{"formula": "CsCl-type FeSi", "case": "+2% equibiaxial strain in (110), other strain components zero", "xc": "DFT-PBEsol", "remark": "without LO-TO splitting", "highest optical phonon frequency at Γ [cm^-1]": 316, "experimental value": "unstrained FeSi (cubic, P213): highest zone-centre phonon = 466 cm⁻¹ (single crystal, 20 K, infrared reflectivity with Kramers-Kronig analysis)"}
{"formula": "ZrSnO4", "sg": "Pc", "xc": "DFT (r2SCAN)", "remark": "without LO-TO splitting", "highest optical phonon frequency at Γ [cm^-1]": 758}
{"formula": "V2MoN3", "sg": "R32", "case": "on the lattice of Ta2MoN3", "xc": "hybrid DFT (HSE06)", "remark": "without LO-TO splitting", "highest optical phonon frequency at Γ [cm^-1]": 507}
{"formula": "In6P4AsSb", "sg": "P3m1", "xc": "GFN1-xTB (tight binding)", "remark": "without LO-TO splitting", "highest optical phonon frequency at Γ [cm^-1]": 349}
{"formula": "FeCo2AlC", "sg": "P4/mmm", "case": "-2% biaxial strain in the (100) plane", "xc": "DFT-PBEsol", "remark": "without LO-TO splitting", "highest optical phonon frequency at Γ [cm^-1]": 782}
{"formula": "Ti2Pt2NiCuAl2", "sg": "P-4m2", "xc": "DFT (r2SCAN)", "remark": "without LO-TO splitting", "highest optical phonon frequency at Γ [cm^-1]": 337}
{"formula": "PbBrI", "sg": "R-3m", "xc": "DFT (LDA)", "remark": "without LO-TO splitting", "highest optical phonon frequency at Γ [cm^-1]": 137}
{"formula": "Li2AlGaI8", "sg": "C2", "case": "uniaxial [001] strain of +1.5%", "xc": "DFT-PBEsol", "remark": "without LO-TO splitting", "highest optical phonon frequency at Γ [cm^-1]": 338}
{"formula": "BeHF", "sg": "I2_12_12_1", "case": "-2% (100) biaxial strain", "xc": "DFT (r2SCAN)", "remark": "without LO-TO splitting", "highest optical phonon frequency at Γ [cm^-1]": 2059}
{"formula": "SbSO3F", "sg": "P2_1/m", "xc": "DFT-PBEsol", "remark": "without LO-TO splitting", "highest optical phonon frequency at Γ [cm^-1]": 955}
{"formula": "Nb3Ta2Mo", "sg": "Amm2", "xc": "PET-OMat-S (machine-learned potential)", "remark": "without LO-TO splitting", "highest optical phonon frequency at Γ [cm^-1]": 196}
{"formula": "N2H8AtCl", "sg": "F-43m", "case": "P = 3 GPa", "xc": "DFT-PBEsol", "remark": "without LO-TO splitting", "highest optical phonon frequency at Γ [cm^-1]": 3084}
{"formula": "wurtzite ZnTe", "sg": "P63mc", "xc": "PBEsol+D3(BJ)", "remark": "without LO-TO splitting", "highest optical phonon frequency at Γ [cm^-1]": 201, "experimental value": "ZnTe (zinc blende, F-43m): highest zone-centre phonon = 177 cm⁻¹ (single crystal, 300 K, off-resonance Raman)"}
{"formula": "Nb3Cr", "sg": "Immm", "xc": "DFT (r2SCAN)", "remark": "without LO-TO splitting", "highest optical phonon frequency at Γ [cm^-1]": 251}
{"formula": "Cd3HgSTe3", "sg": "P3m1", "case": "uniaxial [11-20] strain of -1.5%", "xc": "DFT-PBEsol", "remark": "without LO-TO splitting", "highest optical phonon frequency at Γ [cm^-1]": 264}
{"formula": "Pb2Cd2S3Te", "sg": "Cm", "case": "+1.6% axial strain along [010] at fixed cross-section", "xc": "DFT (r2SCAN)", "remark": "doubtful: this method may have relaxed the cell to another structure than the given one; without LO-TO splitting", "highest optical phonon frequency at Γ [cm^-1]": 228}
{"formula": "InSbV2O8", "sg": "P2", "xc": "DFT (r2SCAN)", "remark": "without LO-TO splitting", "highest optical phonon frequency at Γ [cm^-1]": 928}
{"formula": "HRhSe2", "sg": "Pmn21", "xc": "r²SCAN+D3(BJ)", "remark": "without LO-TO splitting", "highest optical phonon frequency at Γ [cm^-1]": 2321}
{"formula": "MgCd2S3", "sg": "P-3m1", "case": "+4.5% equibiaxial strain in (0001), other strain components zero", "xc": "DFT (r2SCAN)", "remark": "without LO-TO splitting", "highest optical phonon frequency at Γ [cm^-1]": 286}
{"formula": "GaSF", "sg": "R3m", "case": "at 6 GPa", "xc": "r²SCAN+D3(BJ)", "remark": "without LO-TO splitting", "highest optical phonon frequency at Γ [cm^-1]": 653}
{"formula": "TaVGe", "sg": "I4/mmm", "xc": "DFT-PBEsol", "remark": "without LO-TO splitting", "highest optical phonon frequency at Γ [cm^-1]": 331}
{"formula": "WMo2STe3Se2", "sg": "Cm", "xc": "r²SCAN+rVV10", "remark": "without LO-TO splitting", "highest optical phonon frequency at Γ [cm^-1]": 376}
{"formula": "VRh7", "sg": "Fm-3m", "xc": "PET-OMat-S (machine-learned potential)", "remark": "without LO-TO splitting", "highest optical phonon frequency at Γ [cm^-1]": 247}
{"formula": "chalcopyrite AgInTe2", "case": "uniaxial [110] strain of +0.75%", "xc": "DFT-PBEsol", "remark": "without LO-TO splitting", "highest optical phonon frequency at Γ [cm^-1]": 164, "experimental value": "unstrained AgInTe2 (I-42d): highest zone-centre phonon = 168 cm⁻¹ (far-infrared reflectivity)"}